{"formula": "In2Au4BiSb", "sg": "Amm2", "case": "1 + 1 superlattice", "xc": "WC", "density of states within about 0.4 eV of the Fermi energy [states/eV per atom]": 0.389}
{"formula": "AlCo4Fe2Ga", "sg": "Pmmn", "case": "2 + 2 superlattice", "xc": "DFT-LDA", "compression modulus [GPa]": 232}
{"formula": "B2 CuPd", "sg": "Pm-3m", "xc": "DFT (r2SCAN)", "calculated band-gap energy [eV]": 0.0, "observed": "band gap 0 eV (metallic, no gap)"}
{"formula": "Fe2Mn", "sg": "Fmmm", "xc": "SCAN", "density of states within about 0.4 eV of the Fermi energy [states/eV per atom]": 0.601, "spin polarization P close to the Fermi level [%]": 11.48, "largest single-site spin moment (m_max) [Bohr magnetons]": 2.402}
{"formula": "MoSe8WZr2", "sg": "Pm", "case": "2 + 2 superlattice", "xc": "r2SCAN+D3(BJ)", "enthalpy of formation [eV atom⁻¹]": -0.9}
{"formula": "C2Hf2SSeZr2", "sg": "P-6m2", "case": "1 + 1 superlattice", "xc": "PET-OMAD-S (machine-learned potential)", "C44 [GPa]": 135.4, "max. Γ phonon freq. (computed cell) [cm^-1]": 580.6, "Voigt-Reuss-Hill Poisson ratio ν_VRH": 0.223, "speed of sound (longitudinal, polycrystalline) [km s⁻¹]": 5.775, "isotropic aggregate VS [km s⁻¹]": 3.450, "Debye temperature ΘD from the average sound velocity [K]": 458.6}
{"formula": "BCCr4", "sg": "P4/mbm", "case": "2 + 2 superlattice", "xc": "hybrid DFT (HSE06)", "density of states within about 0.4 eV of the Fermi energy [states/eV per atom]": 0.511}
{"formula": "CoZn3", "sg": "I4/mmm", "xc": "hybrid DFT (HSE06)", "density of states within about 0.4 eV of the Fermi energy [states/eV per atom]": 0.392}
{"formula": "FeGe2Ni", "sg": "P6/mmm", "case": "1 + 1 superlattice", "xc": "optB86b-vdW", "density of states within about 0.4 eV of the Fermi energy [states/eV per atom]": 0.777, "spin polarization P close to the Fermi level [%]": -30.08, "largest single-site spin moment (m_max) [Bohr magnetons]": 1.290}
{"formula": "FeMoTi3V3", "sg": "R-3", "case": "2 + 2 superlattice", "xc": "MACE-MPA-0 (machine-learned potential)", "remark": "doubtful: it relaxed to a cell whose proportions differ from the given one's by over 8%", "enthalpy of formation [eV atom⁻¹]": 0.0}
{"formula": "Hf2Ga", "sg": "I4/mcm", "xc": "DFT (r2SCAN)", "enthalpy of formation [eV atom⁻¹]": -0.5}
{"formula": "NiRuSi2Sr", "sg": "I-4m2", "xc": "TM", "calculated band-gap energy [eV]": 0.0}